| Formula | Space group | Case | Theory | Volume [Å³/atom] | measured |
|---|---|---|---|---|---|
| TaMoVCrC2 | P4mm | - | MACE-MPA-0 (machine-learned potential) | 11.5 | - |
| ZrCr2Mn | F-43m | - | MACE-MPA-0 (machine-learned potential) | 14.1 | - |
| BaYZn2Ge2 | No. 164 | - | AM05 | 23.0 | - |
| InAl6N7 | R3m | -0.5% uniaxial strain along [0001] | r²SCAN+D3(BJ) | 11.0 | - |
| MgHgTeSe | Pmm2 | - | PBEsol+D3 | 29.2 | - |
| rutile SnO2 | - | uniaxial strain ε = -1.2% along [100] | rigid-ion Morse (force field) | 11.9 | unstrained SnO2 (P42/mnm): volume 11.91 Å³/atom (diffraction) |
| BeHgSn2As4 | No. 82 | - | PBEsol | 24.8 | - |
| BGa3Al4N8 | No. 156 | - | PBEsol | 10.3 | - |
| KSeAsS | Cc | - | AM05 | 33.3 | - |
| HfNi2Si2 | No. 139 | - | r²SCAN-L | 13.4 | - |
| CrB-type YGe | - | - | LDA | 21.4 | - |
| Hf2AlSi2 | Immm | -1.6% biaxial strain in the (010) plane | HSE03 | 16.4 | - |